HSE06 run on 16H polytype of cadmium(II) iodide (P6_3mc, no. 186) finished: theoretical smallest direct band-gap energy E_g,dir = 3.36 eV; vs observed: CdI2 (4-layer polytype, P-3m1): smallest direct gap 3.6 eV (film, 150 nm, 295 K, optical absorption)
r²SCAN, with independent particles run on tetragonal Mn2Co4GaGe (P4/mmm, no. 123) finished: extinction coefficient k of the film at 248 nm = 2.00, Re(ñ) of the film at 248 nm = 1.91
r²SCAN+rVV10 run on orthorhombic ZnAlPSe (Pmn2_1, no. 31) finished: heat of formation = -0.77 eV per atom
HSE06 run on AgGaOS (P21/c) finished: heat of formation = -0.97 eV per atom
ensemble Monte Carlo (on r²SCAN's valleys corrected by HSE06, with an input set by hand) run on monoclinic In2Te2Se (Cc, no. 9), bands: hse06, direction: fastest, kelvin: 300, field: 100, length: 50, height: 0.79 (remark: with an input chosen by hand) finished: mean electron velocity over the first 50 nm of travel (E = 100 kV/cm) = 2.90 10⁷ cm/s, μ_e along the field (Monte Carlo) = 610 cm2/V·s
HSE06 run on rhombohedral ErCuO2 (R-3m, no. 166) (remark: 4f levels left out) finished: theoretical E_gap = 3.96 eV
r2SCAN run on monoclinic Pr8Ru3Ir2 (C2/m, no. 12) finished: shear elastic modulus = 21 GPa, Young's modulus E = 56 GPa
r2SCAN run on orthorhombic ScTi4N6 (Cmcm, no. 63) finished: calculated density = 4.80 g cm⁻³, signed distance to the hull of all other phases (positive above) = 5 meV/atom, crystal binding energy relative to isolated atoms = 6.52 eV per atom, total density of states (TDOS) at E_F = 0.15 per eV per atom